(NH4)2SrFe(CN)6·2H2O (space group C2/c) was studied in r²SCAN+rVV10, where its volume equals 11 A^3/atom. Measurements on it find a volume of 11.07 Å³/atom (150 K, diffraction).

Within r²SCAN, Na2MnH9 (space group #189) is found to have a volume of 8 A^3/atom.